{"compound": "cubic rhenium ditelluride", "space_group": "#205", "method": "LDA", "remark": "doubtful: it includes the strain energy of another functional's geometry", "formation energy [eV per atom]": 0.20}
{"compound": "kotulskite (PdTe)", "space_group": "P63/mmc", "method": "vdW-DF-cx", "cell volume per atom [Å^3/atom]": 21.2, "experiment": "volume = 21.17 Å³/atom (diffraction)"}
{"compound": "monoclinic Hf1 N8 Si5", "space_group": "#6", "method": "GGA-PBE", "directional harmonic mean hole mass ⟨1/mh*⟩⁻¹ [m₀]": 1.164}
{"compound": "tetragonal Fe1 Pt3", "space_group": "#123", "method": "GGA-PBEsol", "remark": "doubtful: it includes the strain energy of another functional's geometry", "formation energy [eV per atom]": -0.18, "experiment": "Fe1 Pt3 (Pm-3m): formation enthalpy = -82.6 kJ/mol (give or take 0.024)"}
{"compound": "cubic Co1 Hf1 La2 O6", "space_group": "#225", "method": "GGA-PBEsol", "remark": "not the ground state; doubtful: it includes the strain energy of another functional's geometry", "formation energy [eV per atom]": -2.77}
{"compound": "tetragonal Ge1 I1 Sc1 Se2", "space_group": "#119", "system": "-1.6% biaxial strain in the (001) plane", "method": "LDA", "calculated lowest direct band-gap energy E_dir [eV]": 0.773}
{"compound": "CsCl-type RuSi", "space_group": "Pm-3m", "method": "LAK", "remark": "without LO-TO splitting", "highest Γ-point phonon frequency [cm⁻¹]": 240}
{"compound": "Nb1 S2 Se2 W1", "system": "sheet", "method": "r²SCAN+SOC", "N(E) within ~0.2 eV of EF [states/eV per atom]": 0.502}
{"compound": "orthorhombic Ge1 Si3 Sn2", "space_group": "#44", "method": "LDA", "Hill shear modulus [GPa]": 44.28, "isotropic Young's modulus in the Voigt–Reuss–Hill (VRH) scheme [GPa]": 110.0, "isotropic Poisson ratio (VRH)": 0.242, "Vickers hardness HV from an empirical formula [GPa]": 6.687, "polycrystalline longitudinal sound velocity [km/s]": 5.335, "speed of sound (shear waves, polycrystal) [km/s]": 3.112}
{"compound": "Ga2AlPAs2", "space_group": "I-4m2", "system": "+3% biaxial strain in the (001) plane", "method": "PET-MAD-S 1.6 (machine-learned potential)", "cell volume per atom [Å^3/atom]": 22.7}
{"compound": "monoclinic ordered Hf0.5Zr0.25Ti0.25N", "space_group": "#10", "system": "+1% biaxial strain in the (001) plane", "method": "PET-OMat-S (machine-learned potential)", "strain-induced change in total energy [meV atom⁻¹]": 2.829, "mean in-plane stress (negative in compression) [GPa]": 3.972}
{"compound": "zincospiroffite (Zn2Te3O8)", "method": "HSE06@PBE", "calculated lowest direct band-gap energy E_dir [eV]": 4.828}
{"compound": "trigonal C1 O8 Si2 Sn1", "space_group": "#143", "method": "GGA-PBE", "directional harmonic mean hole mass ⟨1/mh*⟩⁻¹ [m₀]": 2.439}
{"compound": "monoclinic Mg1 O6 Zn5", "space_group": "#8", "system": "+2.4% uniaxial strain along [100]", "method": "rigid-ion Morse (force field)", "cell volume per atom [Å^3/atom]": 11.7}
{"compound": "tetragonal ordered Sc0.5Al0.5N", "space_group": "#123", "method": "HSEsol", "calculated energy gap [eV]": 1.73}
{"compound": "hexagonal Pt2 Si3", "space_group": "#194", "system": "-1.6% biaxial strain in the (0001) plane", "method": "MACE-MPA-0 (machine-learned potential)", "strain-induced change in total energy [meV atom⁻¹]": 7.086, "mean in-plane stress (negative in compression) [GPa]": -4.434}